Computed values

| Compound | Space group | System | Method | Remark | V/N [Å³/atom] | observed |
|---|---|---|---|---|---|---|
| Co8Sn | I4/mmm | spins alternating (001) planes | DFT-PBEsol | - | 10.9 | - |
| SrPdNiBiSb | P4/nmm | - | PET-OMat-S (machine-learned potential) | - | 23.3 | - |
| C12H8AgN5S3 | C2 | - | rVV10 | doubtful: it relaxed to a cell whose proportions differ from the given one's by over 8% | 12.7 | - |
| RbZn2I5 | C2 | - | DFT-HSE06 | - | 44.3 | - |
| Sc3CoCu2 | P4/mmm | - | DFT-PBEsol | - | 15.9 | - |
| Pt7Pd | Fm-3m | at 3 GPa | GFN1-xTB (tight binding) | - | 16.9 | - |
| Ba2CuAgSb2 | P-6m2 | - | DFT-PBEsol | - | 29.4 | - |
| brownmillerite-type Sr2In2O5 | - | -1% uniaxial strain along [010] | DFT-PBEsol | - | 15.3 | unstrained Sr2In2O5 (Ima2): volume 15.46 Å³/atom (diffraction) |